Computed values

formula, space group, system, theory, remark, result, experimental value
NbN, I41md, -, SevenNet-l3i5 (machine-learned potential), -, compression modulus 266 GPa, "NbN (hexagonal epsilon, P63/mmc): bulk modulus 373 GPa (ceramic, 300 K, ultrasonic measurements)"
tetragonal Cl5 Mo1 O1 Rb2, "I4mm, tetragonal", -, HSE06, -, formation energy -1.69 eV atom⁻¹, -
monoclinic Ag1 Au2 Fr1 K2 P2, "C2/m, monoclinic", -, PET-MAD-S 1.6+D3(BJ) (machine-learned potential), without LO-TO splitting, highest-frequency Γ mode without LO–TO splitting 315 cm-1, -
triclinic Hg1 Se1 Te1 Zn1, "P1, triclinic", "P1-type order, 58% pairs of dissimilar atoms", PBEsol, -, V/N 28.1 Å³/atom, -
hexagonal Ba2 Ni1 Pt1 Sb2, "P-6m2, hexagonal", -, MACE-MPA-0 (machine-learned potential), -, formation energy -0.77 eV atom⁻¹, -
NbS2, Pa-3, -, rVV10, -, formation energy -0.81 eV atom⁻¹, NbS2 (phase not stated): formation enthalpy -356 kJ/mol (298.15 K)
tetragonal In1 Lu1 O1 Se2, "P4/nmm, tetragonal", -, PBEsol, -, formation energy -1.74 eV atom⁻¹, -
hexagonal ScAlO3 (scandium orthoaluminate), "P63/mmc, hexagonal", -, PBEsol, -, electron effective mass 0.74 m₀, -